DFT results

compound & space group & case & theory & calculated energy band gap [eV] & experimental value \\
\hline
Sn2GeSiO8 & Pm & +0.5% (001) biaxial strain & GW (G0W0@PBE) & 2.73 & - \\
VTa3O10 & Pm & at a pressure of 9 GPa & DFT-HSE06 & 2.56 & - \\
Pt3CoSi4 & Pm & [010]–[001] shear strain: +4.5% & DFT-PBE & 0.00 & - \\
zinc blende SiGe & F-43m & ε_[111] = -2%, uniaxial & DFT-HSE06 & 0.92 & Si0.5Ge0.5 (alloy, amorphous): optical gap = 1.43 eV (film, hydrogenated a-Si,Ge:H, about 50 at.% Ge, magnetron sputtered, Tauc plot) \\
As2Se3 & C2/m & - & HSE06@PBE & 0.97 & As2Se3 (amorphous): optical gap = 1.8 eV (300 K, optical absorption) \\
GeSc2Se2Te2 & Imm2 & - & DFT-r2SCAN & 0.38 & - \\
SnTiSr2O6 & P4mm & - & r2SCANh & 4.46 & - \\
CsBr & P6_3/mmc & - & HSE06@PBE & 5.21 & CsBr (Pm-3m): band gap = 7.3 eV \\